Calculations on CaPdZnGe in R3m with r2SCAN+D3(BJ)-ATM yield an atomic volume of 20.3 Å^3/atom.

Calculations on Nb2NiSi2 in Immm with HISS yield a min. optical phonon freq. at Γ (imag. as negative) of 122.2 1/cm.

With DFT-PBEsol, we obtain for Al5N2P2Sb in No. 160 (+2.25% uniaxial strain along [11-20]) (remark: without LO-TO splitting) a highest phonon wavenumber at q = 0 (without LO–TO splitting) of 699 1/cm.

With DFT (r2SCAN), we obtain for NaLiNb2O4 in No. 164 (1 + 1 superlattice) a formation energy from the elements of -2.59 eV per atom.

Calculations on ilmenite-type magnesium metagermanate (-0.5% uniaxial strain along [0001]) with PBEsol+D3(BJ) yield a computed E_gap of 3.91 eV. Measurements on unstrained MgGeO3 (Pbca) find an optical gap of 5.68 eV (polycrystal, 295 K, diffuse reflectance).

Calculations on hafnium diselenide in No. 166 (at 0.5 GPa) with LMBJ yield a computed E_gap of 1.01 eV. When HfSe2 (CdI2-type layered hexagonal, P-3m1) at ambient pressure is measured, the band gap is 1.22 eV (single crystal, 300 K, optical absorption).

With PET-OMAD-S (machine-learned potential), we obtain for CuAlBi in No. 186 an atomic volume of 21.1 Å^3/atom.

With DFT (r2SCAN), we obtain for Ba3SrAu2O4Br2 in Cm a ⟨d⟩ from the Br site to its 18 NNs of 3.845 Å.

With LDA+U, we obtain for Hf2SnNbO8 in No. 35 a density of states N(E) averaged over approximately EF ± 0.4 eV of 0.257 states/eV per atom.

Calculations on V4CuZn in No. 123 with DFT (r2SCAN) yield an atomic volume of 13.0 Å^3/atom.

Calculations on Y3SnSb4 in No. 221 with PET-OMAD-S (machine-learned potential) yield an atomic volume of 29.1 Å^3/atom.

Calculations on Sr2Ga2Al2TeS7 in No. 8 (-1.2% uniaxial strain along [100]) with PET-OMAD-S (machine-learned potential) yield a strain energy per atom of 0.540 meV atom⁻¹ and a uniaxial stress (tension positive) of -0.605 GPa.

With DFT (LDA), we obtain for MgCdHg2S4 in No. 8 a computed E_gap of 0.31 eV.

With DFT (r2SCAN), we obtain for AlCoRhNi in Pmmm (remark: doubtful: the cell and its end members may not have kept one structure) a ΔH_mix relative to AlCo2Ni (P4/mmm) and AlRh2Ni (P4/mmm) of 0.400 meV atom⁻¹.

With hybrid DFT (HSE06), we obtain for SnB2TiS6 in R-3 a formation energy from the elements of -0.62 eV per atom.

Calculations on NiPtCu8 in P4/m (+1.6% biaxial strain in the (001) plane) with PET-MAD-S 1.6 (machine-learned potential) yield an atomic volume of 11.9 Å^3/atom.